Experiment gives Co2Si (Pnma) at ambient pressure a volume of 10.89 Å³/atom (diffraction). With r²SCAN, we obtain for Co₂Si [P6₃/mmc, #194] (P = 6 GPa) a volume of 10.1 Å³ per atom.

Measurements on unstrained LuNi2 (Fd-3m) find a volume of 14.69 Å³/atom (diffraction). Calculations on C15 LuNi₂ (-0.8% strain applied along the [001] axis) with PBE yield a volume of 14.8 Å³ per atom.

With PET-OMat-S (machine-learned potential), we obtain for Pt₃PdFe₃ [R3, #146] a volume of 14.3 Å³ per atom.

When Sb (R-3m) is measured, the volume is 30.14 Å³/atom (diffraction). With MACE-MPA-0 (machine-learned potential), we obtain for rhombohedral Sb [R3̄m, #166] (remark: doubtful: it relaxed to a cell whose proportions differ from the given one's by over 8%) a volume of 32.4 Å³ per atom.